DFT results

| Formula | Symmetry | Theory | Result | measured |
|---|---|---|---|---|
| Sr4Fe4O11 | Pnnm | r2SCAN+U | maximum sphere-projected spin moment 3.64 μB; average spin splitting within 1 eV below the valence band maximum 0.022 eV; mean spin-splitting energy over the first 1 eV of the unoccupied bands 0.027 eV; stabilization energy of the best altermagnetic state over the best competing magnetic state 3.0 meV per magnetic atom | Sr4Fe4O11 (orthorhombic oxygen-vacancy-ordered perovskite, Cmmm): ordered moment 3.55 μB (powder, for Fe, neutron diffraction) |
| Ba2MnBr6 | P21/c | r2SCAN+U+rVV10 | maximum sphere-projected spin moment 4.53 μB; average spin splitting within 1 eV below the valence band maximum 0.010 eV; mean spin-splitting energy over the first 1 eV of the unoccupied bands 0.011 eV; stabilization energy of the best altermagnetic state over the best competing magnetic state 0.3 meV per magnetic atom | - |
| C20H18N4O15P2V4 | P-1 | r2SCAN+rVV10 | maximum sphere-projected spin moment 0.64 μB | - |
| K3Mn2F7 | I4/mmm | r2SCAN+U | maximum sphere-projected spin moment 4.22 μB | - |
| RbCoBr3 | P63/mmc | r2SCAN+U+rVV10 | maximum sphere-projected spin moment 2.65 μB; stabilization energy of the best altermagnetic state over the best competing magnetic state -1.3 meV per magnetic atom | ordered moment 3.4 μB (for Co, 4.4 K) |
| ZrCoIrIn | F-43m | r2SCAN | maximum sphere-projected spin moment 1.60 μB | - |
| Ni5V(PO4)6 | R3 | r2SCAN+U | maximum sphere-projected spin moment 1.83 μB | - |
| Pa2O2Cl5 | Cmmm | r2SCAN+rVV10 | maximum sphere-projected spin moment 0.39 μB | - |